First-principles data

CsCl-type AuLi (Pm-3m), under +4.5% shear between [001] and [110] / DFT-PBE / density of states within about 0.2 eV of the Fermi level: 0.250 states/eV per atom
Ag2Cu7NiPt2 (Pmm2) / EAM (force field) / volume: 12.9 Å³/atom
MgZn3O4 (P3m1), +1% biaxial strain in the (11-20) plane / GW (G₀W₀@PBE) / computed band gap: 2.45 eV; vs experimental value: MgZn3O4 (alloy, P63mc): band gap 3.83 eV (film, optical absorption)
AsB3Ga3N5 (Cm), uniaxial [100] strain of +1.6% / SevenNet-l3i5+D3(BJ) (machine-learned potential) / energy relative to the unstrained cell: 0.728 meV/atom / uniaxial stress, positive in tension: 1.288 GPa
Ge2S5SbSc, free-standing 2D crystal, in-plane strain: -2%, biaxial / DFT-PBE (remark: doubtful) / electron affinity: 5.53 eV
CaCo2O6Zr (R32), at 1.5 GPa / MACE-MPA-0 (machine-learned potential) / volume: 10.4 Å³/atom
In3As2Sb (I-4m2) / DFT-PBEsol / computed band gap: 0.00 eV
Co2AuNiAs2 (P-62m) / PET-OMat-S (machine-learned potential) / formation energy: 0.15 eV/atom